DFT (PBE) gives Mn2Ni2SiGe (Pmc2_1) a total magnetic moment per atom of 0.96 μB per atom. DFT (r2SCAN) predicts that V3Pb2O9 (Cc) has a total magnetic moment per atom of 0.07 μB per atom. DFT (LDA) predicts that Li8MnO6 (R-3) (at 2.5 GPa) has a total magnetic moment per atom of 0.20 μB per atom. rev-vdW-DF2 gives Mn5FeSn2 (Amm2) (+2.4% biaxial strain in the (010) plane) a total magnetic moment per atom of 1.34 μB per atom. DFT (PBE) predicts that LiCa2Fe2 (C2/c) has a total magnetic moment per atom of 0.91 μB per atom. PBE+U gives Zn2MnFeF10 (P2_1/c) a total magnetic moment per atom of 0.00 μB per atom. DFT (r2SCAN) gives CrCo3Ge2O8 (Imma) a total magnetic moment per atom of 0.83 μB per atom. rSCAN gives VAl3O6 (R3) (-3% biaxial strain in the (0001) plane) a total magnetic moment per atom of 0.20 μB per atom. PBE+U gives Ba2FeGaF9 (P2_1) a total magnetic moment per atom of 0.31 μB per atom. DFT (r2SCAN) gives Sr2ZrRuO6 (I4/m) (+2.4% uniaxial strain along [001]) a total magnetic moment per atom of 0.20 μB per atom. In the lab, unstrained Fe3NiN (Pm-3m) shows a saturation moment per atom of 1.43 μB (powder). DFT (r2SCAN) predicts that gamma′-Fe3NiN (on the lattice of Fe3PdN) has a total magnetic moment per atom of 1.82 μB per atom. DFT (PBEsol) predicts that HfWCoSi2 (I-4m2) has a total magnetic moment per atom of 0.19 μB per atom.